Simulation summary

RPBE+D3 predicts that tetragonal germanium(IV) sulfide in P4₂/nmc, No. 137 has a theoretical smallest direct gap of 1.361 eV.

GGA-PBE predicts that WAs in P63mc (remark: doubtful: it includes the strain energy of another functional's geometry) has a formation energy of 0.46 eV per atom.

GGA-PBEsol gives rock-salt YSb in Fm-3m a volume of 28.6 Å³ per atom. As measured, YSb (Fm-3m) has a volume of 29.28 Å³/atom (diffraction).

vdW-DF-C09 predicts that trigonal Ge₂SbGaTe₅ in P3m1, No. 156 (+2% isotropic strain within the (0001) plane) has a volume of 28.8 Å³ per atom.

MACE-MPA-0 (machine-learned potential) predicts that RuMnCoSi in F-43m has a longitudinal speed of sound in a polycrystal of 6.492 km/s, a transverse speed of sound in a polycrystal of 3.538 km/s and an elastic Debye temperature of 510.3 K.

GGA-PBE gives Si3C2 in Imm2 (at 5 GPa) a volume of 11.7 Å³ per atom.

Tersoff (force field) predicts that hexagonal diamond silicon has an elastic constant C44 of 45.39 GPa, a Poisson's ratio (Hill average) of 0.274, a Vickers hardness (empirical estimate) of 7.847 GPa, a longitudinal speed of sound in a polycrystal of 8.472 km/s, a transverse speed of sound in a polycrystal of 4.725 km/s and an elastic Debye temperature of 576.7 K. In experiments on Si (Fd-3m), the Poisson's ratio is 0.223 (isotropic aggregate from single-crystal data), the microindentation hardness is 1100 kgf/mm², or 10.79 GPa (293 K, as cast), the longitudinal speed of sound is 8.43 km/s (approximate) and the transverse speed of sound is 5.33 km/s. In experiments on Si (diamond, Fd-3m), the Debye temperature is 650 K.

LAK predicts that rhombohedral TlGa₃AlP₅ in R3m, No. 160 (remark: doubtful) has a mean electron effective mass of 0.28 electron masses.